First-principles data

## WO2 in R3m
r2SCAN+rVV10 results
cell volume per atom: 11.3 A^3/atom
lab value: WO2 (P21/c): volume 11.09 Å³/atom (diffraction)